Benchmark for Ti6Ge5 (Ibam)

### Formation energy
| source | value | notes |
|---|---|---|
| r²SCAN | -0.708 eV/atom | calculated |
| PBEsol | -0.745 eV/atom | calculated |
| LDA | -0.759 eV/atom | calculated |
| the learned potential PET-MAD, at its own relaxed structure and not DFT's | -0.731 eV/atom | calculated |
| r2SCAN+rVV10 | -0.738 eV/atom | calculated |
| experiment | -771.1 kJ/mol, or -0.7265 eV/atom | formation enthalpy, powder, 298 K, Knudsen effusion mass spectrometry |
| experiment | -772 kJ/mol, or -0.727 eV per atom | formation enthalpy, give or take 0.052, by the third law with an estimated entropy, at 298 K, by Knudsen effusion mass spectrometry |

### Volume
| source | value | notes |
|---|---|---|
| PBEsol | 15.5 Å³/atom | calculated |
| r²SCAN | 15.86 Å³/atom | calculated |
| the learned potential PET-MAD, at its own relaxed structure and not DFT's | 15.89 Å³/atom | calculated |
| LDA | 15.06 Å³/atom | calculated |
| the RPA on the volume (on r2SCAN's orbitals) | 15.87 Å³/atom | calculated |
| r2SCAN+rVV10 | 15.73 Å³/atom | calculated |
| experiment | 16.00 Å³/atom | diffraction |